DFT results

Formula	Symmetry	System	Functional	Volume [Å³ per atom]	measured
KTlS2	I4/mcm	-	HSEsol	25.4	-
As2LaRh2	#129	ISPIN = 1	r2SCAN	18.6	-
As4Mg	#14	-	r²SCAN+rVV10	23.1	As4Mg (P41212): volume = 22.91 Å³/atom (diffraction)
KSb2F7	C2/m	-	r2SCAN	16.6	KSb2F7 (P21/c): volume = 16.87 Å³/atom (diffraction)
TlS	Cmce	-	r²SCAN+rVV10	26.0	TlS (I4/mcm): volume = 25.76 Å³/atom (diffraction)
Na2PPd	#194	-	r2SCAN	19.6	-
KSbSeTe	#6	-	r²SCAN+rVV10	33.3	-
Sc2CAs	P63/mmc	-	r2SCAN	16.3	-
MgTi2O2	R-3m	-	r2SCAN	11.0	-
Cl6CoK2Na	#87	-	r²SCAN+rVV10	23.4	-
AlNbZr	#139	-	r2SCAN	19.4	-
ISbSr2	#227	-	r²SCAN+rVV10	39.3	-